{"compound": "h-GaTe", "system": "isolated sheet, 1-layer", "experiment": "GaTe (P63/mmc): smallest direct gap = 1.45 eV (film, optical transmission)", "method": "LDA", "calculated band gap [eV]": 1.55}